DFT results

r2SCAN+rVV10 run on SrCaAuSb (F-43m), +1.5% uniaxial strain parallel to [100] finished: volume = 28 Å³/atom
PET-MAD-S 1.6 (machine-learned potential) run on In3AlAs3Sb (Pm) (remark: without LO-TO splitting) finished: ω_max(Γ) = 324 1/cm
optB88-vdW run on SrCu4P2 (R-3m) finished: volume = 16 Å³/atom
LDA run on GaAs (P63/mmc) finished: ΔH_f = 0.0 eV per atom; vs measured: GaAs (F-43m): formation enthalpy = -71 kJ/mol (298 K)
PBEsol run on SiC (Imm2), -1.5% biaxial strain in the (001) plane finished: lowest zone-center optical phonon frequency (negative if imaginary) = 297.1 1/cm, average κ_L at room temperature = 253.3 W/m·K, average lattice thermal conductivity of the isotopically pure crystal at room temperature = 273.3 W/m·K; vs measured: unstrained SiC (4H, P63mc): thermal conductivity = 4.9 W/(cm K) (298 K, high purity)
vdW-DF-cx run on Y2ZnIn (Fm-3m), (110) plane strained biaxially by +1.5%, remaining dimensions unchanged finished: electronic density of states near the Fermi level (within about 0.2 eV) = 0.758 states/eV per atom, average v_F = 3.182 10⁵ m/s
r2SCAN run on NaS3 (Imm2) (remark: without LO-TO splitting) finished: ω_max(Γ) = 561 1/cm
MACE-MPA-0 (machine-learned potential) run on Al4Sn (I4/m) finished: K_0 = 62 GPa
HSE06 run on ordered Ti2Mo0.5W0.5C2 (Pm), ε_biax = +1.5% in the (001) plane finished: electronic density of states near the Fermi level (within about 0.2 eV) = 0.221 states/eV per atom, strain energy = 8.476 meV per atom, mean in-plane stress (negative in compression) = 7.352 GPa
PBEsol run on V6CuAg3 (Amm2) finished: calculated band gap = 0.0 eV
WC run on MgZnO2 (P-6m2) finished: volume = 11 Å³/atom
r2SCAN run on TiRu2CN2 (Cm) finished: volume = 10 Å³/atom
LAK run on ordered Cd0.5Zn0.5Te (P-4m2) (remark: doubtful: it includes the strain energy of another functional's geometry) finished: ΔH_f = -0.6 eV per atom
HSE06 run on Ca3PN3 (P4/mmm), on the lattice of Ca3BN3 finished: calculated band gap = 0.0 eV
r2SCAN+rVV10 run on Ti3S5Te (P31m) (remark: without LO-TO splitting) finished: ω_max(Γ) = 371 1/cm
r2SCAN+SOC run on ordered Zn1.5Cd0.5GaPN4 (P1) finished: volume = 11 Å³/atom
PET-OMat-S (machine-learned potential) run on Al3As2Sb (Imm2), (010) plane strained biaxially by +4.5%, remaining dimensions unchanged finished: strain energy = 43.03 meV per atom, mean in-plane stress (negative in compression) = 5.387 GPa
HISS run on orthorhombic GdScO3 finished: lowest zone-center optical phonon frequency (negative if imaginary) = 85.96 1/cm
PET-MAD-S 1.6 (machine-learned potential) run on MgGePAs (I212121) finished: G_VRH = 30.00 GPa, Hill-averaged Young's modulus = 77.30 GPa, isotropic Poisson ratio (VRH) = 0.289, longitudinal sound speed in the polycrystalline material = 5.301 km/s, v_t (polycrystal) = 2.890 km/s, Debye temperature Θ_D from the average sound velocity = 335.3 K
MACE-MPA-0 (machine-learned potential) run on Sc2TiGaC (P4/mmm) finished: ΔH_f = -0.6 eV per atom
PBEsol run on Ca2ZnO2Br2 (C2/m) finished: ΔH_f = -2.2 eV per atom
PET-OMat-S+D3(BJ) (machine-learned potential) run on GaAl2P3 (Imm2), +2% uniaxial strain parallel to [100] finished: average κ_L at room temperature = 39.94 W/m·K, average lattice thermal conductivity of the isotopically pure crystal at room temperature = 40.82 W/m·K
LDA run on Mg3HgO4 (C2/m) finished: m_e* = 0.25 m₀
PBEsol run on antiperovskite Mn4N (Pm-3m), at 12 GPa finished: calculated band gap = 0.0 eV
PBEsol run on ordered ZnS0.75Se0.25 (P3m1) finished: volume = 20 Å³/atom
HSE06 run on NbRh (P2/m), at 12 GPa finished: volume = 15 Å³/atom; vs measured: NbRh (P4/mmm) at ambient pressure: volume = 15.38 Å³/atom (diffraction)
MS-B86bl run on Pd7Zn (I4/mmm) finished: volume = 15 Å³/atom
r2SCAN+D3(BJ) run on AuGaTe2 (P1), -1% biaxial strain in the (001) plane (remark: without LO-TO splitting) finished: ω_max(Γ) = 244 1/cm
MACE-MPA-0 (machine-learned potential) run on Zr2CoSi2 (Immm), keeping the Zr2PdSi2 lattice finished: lowest zone-center optical phonon frequency (negative if imaginary) = 117.1 1/cm
PBEsol run on CaO2 (Immm), at 10 GPa finished: volume = 12 Å³/atom
r2SCAN run on Nb4PdAg (Cmmm), on the lattice of Zr4PdAg finished: average nearest-neighbour interatomic distance = 3.011 Å, avg. NN distance at the Nb site (12 neighbors) = 3.094 Å
HISS run on YAgS2 (P2/m) finished: calculated band gap = 3.5 eV